First-principles data

rhombohedral TaNbC$_{2}$ (space group R$\bar{3}$m) / LDA / DOS within ~0.2 eV of E$_{F}$: 0.325 states/eV per atom / Fermi velocity averaged over the Fermi surface: 7.621 10⁵ m/s
SnGe5Si2 (space group R3m), -1.5% biaxial strain in the (0001) plane / LDA / DOS within ~0.2 eV of E$_{F}$: 0.063 states/eV per atom / ΔE vs. the undeformed cell: 5.531 meV atom⁻¹ / average in-plane normal stress (+ tensile, − compressive): -2.627 GPa
cubic Sn$_{5}$C$_{3}$ (space group P$\bar{4}$3m) / r2SCAN (remark: doubtful) / DOS within ~0.2 eV of E$_{F}$: 0.167 states/eV per atom
tetragonal Cu$_{2}$Ga$_{3}$Al$_{3}$ (space group P$\bar{4}$m2), under 20 GPa / PBE / DOS within ~0.2 eV of E$_{F}$: 0.298 states/eV per atom
rhombohedral Sc$_{4}$Te$_{2}$Se (space group R$\bar{3}$m) / PBEsol / DOS within ~0.2 eV of E$_{F}$: 1.003 states/eV per atom
hexagonal CoCu (space group P$\bar{6}$m2), +1% uniaxial strain parallel to [11$\bar{2}$0] / r2SCAN / DOS within ~0.2 eV of E$_{F}$: 0.584 states/eV per atom / Fermi velocity averaged over the Fermi surface: 4.870 10⁵ m/s / electron spin polarization in an energy window around E$_{F}$: -53.48 % / maximum site-projected spin moment: 1.984 μB
tetragonal ThGeSe (space group I4/mmm), +1.2% uniaxial strain parallel to [100] / SCAN (remark: doubtful) / DOS within ~0.2 eV of E$_{F}$: 0.145 states/eV per atom
Pb4C3Ge (space group Pmm2) / LDA / DOS within ~0.2 eV of E$_{F}$: 0.459 states/eV per atom
tetrataenite (NiFe) / r2SCAN / DOS within ~0.2 eV of E$_{F}$: 0.616 states/eV per atom / Fermi velocity averaged over the Fermi surface: 4.927 10⁵ m/s / electron spin polarization in an energy window around E$_{F}$: -52.48 % / maximum site-projected spin moment: 2.910 μB; vs experiment: NiFe (alloy, Fm-3m): ordered moment 2.6 μB (for Fe, neutron diffuse scattering)
trigonal MoReS$_{3}$Se (space group P3m1) / optB88-vdW / DOS within ~0.2 eV of E$_{F}$: 0.411 states/eV per atom
Au6InSn (space group P4/mmm) / WC / DOS within ~0.2 eV of E$_{F}$: 0.334 states/eV per atom
tetragonal AlSe (aluminum monoselenide) (space group I4/mcm) / PBEsol / DOS within ~0.2 eV of E$_{F}$: 0.083 states/eV per atom
tetragonal CdZrO$_{2}$Se (space group P4/mmm), in the CdTiO$_{2}$Se lattice / PBEsol (remark: doubtful: a control may not isolate what it is meant to, or may not be quite as described) / DOS within ~0.2 eV of E$_{F}$: 0.244 states/eV per atom
TiSSe, sheet / PBE / DOS within ~0.2 eV of E$_{F}$: 0.229 states/eV per atom / in-plane ⟨Y$_{2D}$⟩: 62.55 N/m
tetragonal HfTiN$_{2}$ (space group P4/mmm), under 2.5 GPa / r2SCAN+rVV10 / DOS within ~0.2 eV of E$_{F}$: 0.382 states/eV per atom / Fermi velocity averaged over the Fermi surface: 7.865 10⁵ m/s
hexagonal LuPdIn (space group P$\bar{6}$2m), (0001) biaxial strain, ε = -1% / PBEsol / DOS within ~0.2 eV of E$_{F}$: 0.620 states/eV per atom / average in-plane normal stress (+ tensile, − compressive): -1.354 GPa